r2SCAN gives SrHgO2 [No. 166] (+1.5% biaxial strain in the (0001) plane, other dimensions held) a calculated minimum direct band gap of 3.316 eV.
HSE06@PBE gives cubic perovskite CsHgF3 [No. 221] (at 5 GPa) a calculated minimum direct band gap of 5.400 eV.
r2SCAN predicts that Ga2AlAs3 [No. 119] has a calculated minimum direct band gap of 1.361 eV.
HSE06@PBE predicts that InGaAlP3 [Imm2] has a calculated minimum direct band gap of 2.314 eV.
HSE06 predicts that NaYS2 [No. 166] (on the lattice of NaInS2) has a calculated minimum direct band gap of 3.807 eV.
PBE0@PBE gives A-type La2O3 (at 10 GPa) a calculated minimum direct band gap of 6.466 eV. In experiments on La2O3 (C-form, Ia-3), the optical gap is 5.6 eV (film, onset of strong absorption, UV absorption edge).
PBEsol predicts that cubic CdTe has a calculated minimum direct band gap of 0.645 eV. As measured, it has a band gap of 1.5 eV (zinc blende).
LDA gives zinc-blende ZnTe (at 1 GPa) a calculated minimum direct band gap of 1.430 eV. In experiments on ZnTe (F-43m) at ambient pressure, the band gap is 2.28 eV (298 K).
optB86b-vdW predicts that rutile GeO2 [P42/mnm] (+1.5% biaxial strain in the (001) plane, other dimensions held) has a calculated minimum direct band gap of 1.178 eV. Measurements on unstrained GeO2 (rutile, P42/mnm) find a band gap of 4.6 eV (single crystal, spectroscopic ellipsometry).
SCAN gives SrGaSnH [No. 156] a calculated minimum direct band gap of 0.628 eV.
PBEsol predicts that TlBiS2 [No. 166] has a calculated minimum direct band gap of 0.161 eV. When TlBiS2 (R-3m) is measured, the band gap is 0.4 eV.
PBE0@PBE gives ordered Zr0.5Hf0.5O2 [No. 88] a calculated minimum direct band gap of 6.987 eV.